DFT results

crystal & symmetry & case & functional & remark & result & expt. \\
\hline
orthorhombic Ti$_2$TaHfO$_8$ & Cmm2, #35 & - & DFT (PBEsol) & - & largest on-site spin moment 0.350 μB & - \\
trigonal WN & P3m1, #156 & ε$_{biaxial}$ = +1%, strain plane (0001) & DFT (PBEsol) & - & a 2.876 Å; c 2.849 Å & - \\
(11-20)-oriented rhombohedral Mo$_2$N surface & R-3m, #166 & film thickness 5.8 Å & DFT (PBEsol) & - & mean nearest-neighbour (NN) spacing 2.001 Å; film thickness measured between the outermost atomic centers 4.457 Å; smallest interatomic separation 1.941 Å & - \\
Al5InN6 & C2/m & (010) surface, 8.9 Å film & DFT (r2SCAN) & - & computed minimum vertical band gap 0.591 eV & - \\
tetragonal AlTc$_2$ & I4/mmm, #139 & neutral Tc vacancy defect, Al-rich environment, 27 atoms per supercell & AM05 & doubtful: it includes the strain energy of another functional's geometry & defect formation energy 2.81 eV & - \\
rhombohedral Nb$_2$LiNaO$_6$ & R3, #146 & - & DFT (PBE) & - & a 5.401 Å; c 14.02 Å & - \\
Al3PAs2 & Imm2 & neutral P vacancy, 30-atom cell, from the pure elements & r2SCAN+rVV10 & doubtful: it includes the strain energy of another functional's geometry & defect formation energy 4.91 eV & - \\
CsCl-type SiRu & Pm-3m & - & DFT (r2SCAN) & - & computed energy band gap 0.00 eV & SiRu (P213): band gap 0.31 eV (activated resistivity) \\
(100)-oriented orthorhombic GeSi$_5$ surface & Imm2, #44 & H-terminated 5.8 Å slab & LAK & - & valence band maximum below the vacuum level 5.05 eV & - \\
monoclinic NiCoFe$_2$ & Cm, #8 & - & SevenNet-0 (machine-learned potential) & - & average volume per atom 11.0 Å^3/atom & - \\
fluorite CdF2 & Fm-3m & (111) surface, 15.6 Å film & revTPSS & - & electron affinity (EA) 4.87 eV & CdF2 (fluorite, Fm-3m): electron affinity 4 eV (single crystal, photoemission yield) \\
orthorhombic ZrBaTe$_6$ & Amm2, #38 & neutral Zr self-interstitial, 32-site supercell, all Δμ = 0 relative to the elemental phases & SevenNet-0 (machine-learned potential) & doubtful: it includes the strain energy of another functional's geometry & defect formation energy 0.09 eV & - \\
Si2CGe & Cm & (010) surface, 8.5 Å film & DFT-LDA & doubtful: it includes the strain energy of another functional's geometry & surface energy per unit area 1.25 J/m^2 & - \\
(001)-oriented orthorhombic Cu$_2$Ni surface & Immm, #71 & film thickness 11.2 Å & PET-OMat-S (machine-learned potential) & - & surface energy per unit area 1.81 J/m^2 & - \\
Ni$_2$Al$_3$ & - & (0001) film, around 10 angstroms thick, outermost aluminum swapped out for platinum & DFT (PBE) & - & WF 4.50 eV & - \\
rhombohedral La$_4$Si$_3$O$_{12}$ & R-3m, #166 & - & DFT (PBEsol) & - & average volume per atom 10.7 Å^3/atom & - \\
orthorhombic FeTeS & Pmn2$_1$, #31 & - & hybrid DFT (HSE06) & - & computed minimum vertical band gap 1.416 eV & - \\
(11-20)-oriented trigonal SnSi$_2$Ge$_3$ surface & P3m1, #156 & H-terminated 8.0 Å slab & DFT (r2SCAN) & - & electron affinity (EA) 3.25 eV & - \\
(010)-oriented orthorhombic Co$_2$Si surface & - & film thickness 3.7 Å & SevenNet-0 (machine-learned potential) & - & surface energy per unit area 2.11 J/m^2 & - \\
tetragonal Li$_4$NH & I4$_1$/a, #88 & - & PET-MAD-S 1.6 (machine-learned potential) & - & formation energy -0.46 eV/atom & - \\
monoclinic Al$_3$In$_3$P$_4$As$_2$ & Cm, #8 & - & DFT (PBEsol) & - & formation energy -0.34 eV/atom & - \\
orthorhombic In$_2$NP & Pmn2$_1$, #31 & - & PET-OMat-S+D3(BJ) (machine-learned potential) & - & average volume per atom 20.1 Å^3/atom & - \\
trigonal AlGa$_2$As$_3$ & P3m1, #156 & Si substituting for Ga (site 1 of 2), sublattice concentration 1/8 & hybrid DFT (HSE06) & doubtful & net μ$_{spin}$ per cell 0.000 μB; largest on-site spin moment 0.000 μB & - \\
rock-salt SnSe & Fm-3m & - & DFT (r2SCAN) & doubtful: it includes the strain energy of another functional's geometry & formation energy -0.40 eV/atom & SnSe (Pnma): formation enthalpy -91 kJ/mol, or -0.47 eV/atom (298 K, thermochemical tables) \\